tetragonal Rh8Cu in I4/mmm / DFT (PBEsol) / ρ_calc: 12.26 g/cc / mean nearest-neighbour distance: 2.650 Å / a-axis lattice constant: 7.984 Å / c-axis lattice parameter: 3.769 Å / mean distance d_avg of the 12 nearest atoms from the Rh site: 2.662 Å
NaLiHfF6 in P312 / OFR2 / V/N: 12.1 A^3/atom
orthorhombic copper zinc tin sulphide in Aem2 / r2SCAN meta-GGA / ρ_calc: 4.548 g/cc / mean nearest-neighbour distance: 2.296 Å / a-axis lattice constant: 7.683 Å / unit-cell edge length b: 7.746 Å / c-axis lattice parameter: 10.78 Å / mean distance d_avg of the 4 nearest atoms from the Zn site: 2.359 Å [measured: Cu2ZnSnS4 (kesterite, I-4): density = 4.56 g/cm³]
Cs4CrSe4 in I-42m / DFT (PBEsol) (remark: doubtful) / directionally averaged hole effective mass (harmonic mean): 3.628 m_e
hexagonal Ta4AuC2As in P-6m2, biaxially strained by -0.8% in the (0001) plane / DFT (PBEsol) / density of states within about 0.2 eV of the Fermi energy: 0.415 states/eV per atom / strain energy: 1.732 meV per atom / mean in-plane stress (negative in compression): -1.940 GPa
trigonal TlNiAlF6 in P312, +3.6% (0001) biaxial strain, out-of-plane dimension fixed / mTASK / max. atomic spin moment m_s: 1.828 μB
cubic Mn4Co8ZnIn3 in Pm-3m, biaxially strained by +0.5% in the (110) plane / r2SCAN meta-GGA (remark: doubtful) / strain energy: 0.540 meV per atom / mean in-plane stress (negative in compression): 1.262 GPa
rhombohedral zinc germanium dinitride in R3m / r2SCAN meta-GGA / V/N: 11.6 A^3/atom [measured: ZnGeN2 (Pna21): volume = 11.40 Å³/atom (diffraction)]